Within AM05, manganese telluride (MnTe) [P6_3/mmc] is found to have a mean Fermi velocity of 3.262 10⁵ m/s and a largest spin moment on one atom of 3.714 μB. As measured, it has an ordered moment of 4.62 μB (for Mn, at 2 K, by neutron diffraction, on a single crystal).
Within vdW-DF-C09, NbRu [P4/mmm] (at 10 GPa) is found to have a mean Fermi velocity of 4.865 10⁵ m/s.
Within PBE, InNi3 [I4/mmm] is found to have a mean Fermi velocity of 2.372 10⁵ m/s.
Within vdW-DF-cx, fcc indium (remark: doubtful) is found to have a mean Fermi velocity of 14.12 10⁵ m/s.
vanadium nitride (VN) [Fm-3m] (on the lattice of NbN) was studied in MS2, where its mean Fermi velocity equals 1.863 10⁵ m/s, its spin polarisation near the Fermi level equals 87.76 % and its largest spin moment on one atom equals 1.779 μB.
Within rSCAN, NbTiN2 [P4/mmm] (+0.8% biaxial strain in the (110) plane) (remark: doubtful) is found to have a mean Fermi velocity of 7.442 10⁵ m/s.
Within r2SCAN, HfTiSi2 [Cmmm] (at 10 GPa) (remark: doubtful) is found to have a mean Fermi velocity of 4.678 10⁵ m/s.
CoFe2Mn [Pmmm] (-0.75% uniaxial strain along [100]) was studied in PBE, where its mean Fermi velocity equals 2.629 10⁵ m/s, its spin polarisation near the Fermi level equals 54.42 %, its largest spin moment on one atom equals 2.494 μB, its energy relative to the unstrained cell equals 0.316 meV/atom and its uniaxial stress, positive in tension equals -1.220 GPa.